Simulation summary

[DD-r2SCANH] InSiO3 (P-31m): median optical transition energy = 12.15 eV
[LDA] (10-10)-oriented Al3CuY3Si2 surface (P-62m), 11.9-Å-thick slab: electron work function = 3.18 eV
[r2SCAN+SOC] Al3PtRu2 (Cmmm), neutral aluminum monovacancy (14-fold site), 24-site supercell, all Δμ = 0 relative to the elemental phases (remark: doubtful: it includes the strain energy of another functional's geometry): energy of formation = 4.64 eV
[HSE06] Y6Sb5Se (C2/m), neutral interstitial nitrogen, 36-atom simulation cell: D(E) averaged from about 0.4 eV below to about 0.4 eV above E_F = 0.156 states/eV per atom
[r2SCAN+SOC] Cd6S5Se (C2), neutral S vacancy (site 2 of 3), 36-atom cell, from the pure elements (remark: doubtful: it includes the strain energy of another functional's geometry): energy of formation = 3.02 eV
[PBEsol+D3(BJ)] ordered Ag6Sn0.5Ge0.5SO8 (I-4m2) (remark: doubtful: it includes the strain energy of another functional's geometry): energy relative to the composition-weighted average of Ag6GeSO8 and Ag6SnSO8 in their I41/amd forms = 0.309 meV per atom
[PBEsol] Ga7P3As4 (R3m): bulk modulus B_0 = 76 GPa
[PBEsol] (0 1 0)-oriented Mo3Nb2Ti surface (Cmm2), 4.5-Å-thick slab: E_surf = 2.64 J/m2
[HSE12] Ir3RhAl4 (I4/mmm), (100) surface, 6.3 Å film: calculated band-gap energy = 0.00 eV
[HSE06] NaCaVO4 (Cmcm): calculated largest gap near E_F = 5.324 eV, calculated highest occupied to lowest unoccupied eigenvalue gap = 5.324 eV
[TASK] (0 0 1)-oriented CsO3 surface (P2_1/c), 3.9-Å-thick slab (remark: doubtful: the cells may differ in a second way, such as a distortion that only some of them made, so their differences needn't come from the stated change): calculated lowest direct bandgap = 0.296 eV
[r²SCAN] KMoPO5Cl (P4/nmm), Se substituting for P, 1 in 4 (remark: doubtful: the result may have an error that comes from the set-up or the analysis): maximum site-projected spin moment = 0.494 μB
[HSE12] (1 0 0)-oriented SnCs2Br4I2 surface (I4/mmm), 11.9-Å-thick slab: calculated lowest direct bandgap = 2.518 eV [observed: SnCs2Br4I2 (alloy, Fm-3m): optical gap = 1.63 eV (film, UV-vis-NIR absorption edge)]
[HSE06] BaAs3 (P2_1/c): calculated band-gap energy = 1.59 eV
[rVV10] MnMg2Cl6 (C2/m), atomically thin sheet, 2L: E_vac − E_VBM = 6.49 eV
[LDA] RhIr3Ca2 (R-3m) (remark: doubtful: it includes the strain energy of another functional's geometry): heat of formation = -0.42 eV/atom
[PBEsol] Al2Co2Ti (R3m): net magnetization = 0.23 μB/atom
[HSE06] TiLa2MgO6 (C2/m): cell parameter a = 9.610 Å, lattice parameter b = 5.524 Å, lattice parameter c = 5.576 Å
[LDA] (1 0 0)-oriented Al4Ga2La surface (Cmmm), 6.3-Å-thick slab (remark: doubtful: it includes the strain energy of another functional's geometry): E_surf = 1.04 J/m2
[r2SCAN+D3(BJ)-ATM] (1 0 0)-oriented Al2GaAsSb2 surface (I-4m2), 6.4-Å-thick slab: calculated lowest direct bandgap = 0.726 eV
[PBEsol] (0 1 0)-oriented ZnCdMgTe3 surface (Cm), 4.5-Å-thick slab: E_vac − E_VBM = 5.56 eV
[HSE06] Fe9Y2La (R-3m), neutral yttrium monovacancy, 36-atom simulation cell: D(E) averaged from about 0.4 eV below to about 0.4 eV above E_F = 0.553 states/eV per atom, spin polarization near E_F = -50.74 %, M_tot per cell = 62.92 μB, maximum site-projected spin moment = 2.893 μB
[r²SCAN] Pd14FeTa (P4/mmm), neutral antisite iron on the palladium sublattice (site 4 of 5), 32-atom simulation cell: D(E) averaged from about 0.4 eV below to about 0.4 eV above E_F = 0.799 states/eV per atom, spin polarization near E_F = -16.15 %, M_tot per cell = 12.52 μB, maximum site-projected spin moment = 3.473 μB
[optPBE-vdW] Ag2Mg4Ca (P4_2/mnm), neutral calcium monovacancy, 28-site supercell, all Δμ = 0 relative to the elemental phases (remark: doubtful: it includes the strain energy of another functional's geometry): energy of formation = 2.33 eV